Calculated properties

Compound & Symmetry & Case & experiment & Theory & Atomic volume [Å^3/atom] \\
\hline
TaW & Cmmm, orthorhombic & - & - & LDA & 16.1 \\
Ga3ScO6 & R3, rhombohedral & - & - & PBEsol & 10.2 \\
CdInAlO4 & R3m & - & - & PBE & 12.7 \\
Ba2SrTi3O9 & Cmmm & -0.5% biaxial strain in the (001) plane & - & rigid-ion Morse (force field) & 12.5 \\
ordered ZnS0.625Se0.375 & P3m1, trigonal & (0001) plane strained biaxially by +3% & - & Stillinger-Weber (force field) & 21.7 \\
Al2Cu & P-3m1 & +4.5% biaxial strain in the (11-20) plane & unstrained Al2Cu (I4/mcm): volume 14.96 Å³/atom (diffraction) & PBEsol & 15.1 \\
Ba2PbSnO6 & P4/mmm, tetragonal & - & - & r2SCAN & 15.0 \\
beta-silicon nitride & - & uniaxially strained by +1.2% along [11-20] & unstrained Si3N4 (P63/m): volume 10.40 Å³/atom (295 K, diffraction) & PBEsol & 10.5 \\
lead hafnate (PbHfO3) & I4/m, tetragonal & - & PbHfO3 (Pbam): volume 13.97 Å³/atom (diffraction) & PBEsol & 16.6 \\
GeCrTe3 & R-3, rhombohedral & (0001) plane strained biaxially by -2% & unstrained GeCrTe3 (R-3): volume 27.36 Å³/atom (270 K, diffraction) & SevenNet-l3i5+D3(BJ) (machine-learned potential) & 26.7 \\
SbB7N8 & Cm, monoclinic & uniaxially strained by +1.5% along [010] & - & PBE+D3(BJ) & 11.5 \\
CrMn3O6 & R3, rhombohedral & - & - & PBE & 10.0 \\
CsCl-type cobalt monosilicide & Pm-3m, cubic & - & - & PBEsol & 10.4 \\
CaZn3O4 & Pm & - & - & PBE & 13.6 \\
Mo3ReS8 & Imm2, orthorhombic & (001) plane strained biaxially by +2% & - & PBE+D3(BJ) & 17.7 \\
SiTeO4 & Cmmm, orthorhombic & at a pressure of 15 GPa & - & PBE & 10.5 \\